Simulation summary

Q: What does DFT-r2SCAN give for FrB<sub>3</sub>O<sub>5</sub> [P4<sub>1</sub>]?
A: The volume is 15.7 Å³ per atom.

Q: What does r2SCAN+rVV10 give for Cs2WCl6 [I4/mmm]?
A: The volume is 29.3 Å³ per atom.
When Cs2WCl6 (Fm-3m) is measured, the volume is 29.87 Å³/atom (293 K, diffraction).